Simulation summary

HSE06 hybrid DFT gives InPt$_{5}$Ge (space group No. 123) a formation energy of -0.57 eV atom⁻¹.
r²SCAN+SOC gives Cd$_{5}$Zn$_{2}$Hf$_{4}$ (space group No. 10) (on the lattice of Hf4Zn2In5) an electronic density of states near the Fermi level (within about 0.4 eV) of 0.757 states/eV per atom.
As measured, unstrained TeO3 (R-3c) has a = 4.908, c = 13.061 Å (diffraction) and a density of 5.07 g/cm³. HSE06 hybrid DFT predicts that beta-tellurium trioxide (-0.8% uniaxial strain along [0001]) has a lattice parameter a of 4.976 Å, a c-axis lattice parameter of 12.90 Å, a ρ$_{calc}$ of 6.322 g/cm^3, an average nearest-neighbor distance of 1.903 Å, a d$_{min}$(Te–first shell) of 1.903 Å and a longest Te–neighbour distance in the first coordination sphere of 1.903 Å.
rigid-ion Morse (force field) gives BaTi2O5 (space group Pnma) (-0.8% uniaxial strain along [010]) an E$_{strain}$ of 0.357 meV atom⁻¹ and a stress along the uniaxial loading direction (positive for tension) of -1.063 GPa.
DFT (PBEsol) gives BST50 (BaSrTi$_{2}$O$_{6}$) (space group No. 160) a conduction-band effective mass of 0.76 mₑ.
EAM (force field) gives Ti5Cu3Al2 (space group P3m1) a C44 of 27.33 GPa, a Poisson's ratio (Hill) of 0.346, a polycrystalline P-wave velocity of 5.115 km/s, a polycrystalline transverse sound velocity of 2.483 km/s and a Debye temperature from elastic constants of 329.1 K.
DFT (PBEsol) predicts that AuYO$_{2}$ (space group No. 194) (+3% uniaxial strain along [11-20]) has a conduction-band effective mass of 0.42 mₑ.
r²SCAN+rVV10 predicts that Mo$_{5}$SSe$_{4}$Te$_{5}$ (space group No. 156) has an average volume per atom of 22.8 Å³ per atom.